First-principles data

* YbAu2In in #225, (111) biaxial strain, ε = +1.5%: PBEsol (remark: doubtful) mean atomic volume 20.3 Å^3/atom; vs measured: unstrained YbAu2In (Fm-3m): volume 20.18 Å³/atom (diffraction)
* YSc2In2N5 in Imm2, +1.6% biaxial strain in the (001) plane: PBEsol mean atomic volume 12.6 Å^3/atom
* zinc-blende aluminium phosphide: SCAN mean atomic volume 20.4 Å^3/atom
* magnesium dihydride in #225: PET-OMat-S (machine-learned potential) mean atomic volume 8.8 Å^3/atom; vs measured: MgH2 (P42/mnm): volume 10.27 Å³/atom (diffraction)
* Ba4HfSnZr2O12 in #123: MACE-MPA-0 (machine-learned potential) mean atomic volume 15.1 Å^3/atom
* Ba2TiRuO6 in P4/mmm: rVV10 mean atomic volume 13.2 Å^3/atom
* NbSSe in #160: GFN1-xTB (tight binding) mean atomic volume 16.4 Å^3/atom
* Nb3CN2 in #12: r2SCAN mean atomic volume 10.9 Å^3/atom
* ordered ZnTe0.75Se0.25 in #221: PBE mean atomic volume 22.9 Å^3/atom
* titanium in #225: optB86b-vdW mean atomic volume 16.9 Å^3/atom; vs measured: Ti (P63/mmc): volume 17.66 Å³/atom (diffraction)
* L10 NiFe, (110) biaxial strain, ε = +3%: PBEsol mean atomic volume 11.0 Å^3/atom; vs measured: unstrained NiFe (P4/mmm): volume 11.49 Å³/atom (diffraction)
* cubic perovskite calcium hafnium oxide, at 6 GPa: r2SCAN mean atomic volume 13.1 Å^3/atom
* CoZnO2 in #156, (0001) biaxial strain, ε = -1%: LDA (remark: not the ground state) mean atomic volume 10.9 Å^3/atom
* SnSi6Ge7 in #146, (0001) biaxial strain, ε = -1.6%: PBEsol mean atomic volume 21.7 Å^3/atom
* palladium: r2SCAN mean atomic volume 15.0 Å^3/atom; vs measured: volume 14.75 Å³/atom (diffraction)
* MgZn2O3 in #8: SevenNet-0 (machine-learned potential) mean atomic volume 12.4 Å^3/atom